Computed values

MACE-MPA-0 (machine-learned potential) predicts that YNbO<sub>4</sub> (Cmcm) has an average volume per atom of 17.0 A^3/atom. Experimentally, YNbO4 (C2/c) has a volume of 12.36 Å³/atom (diffraction).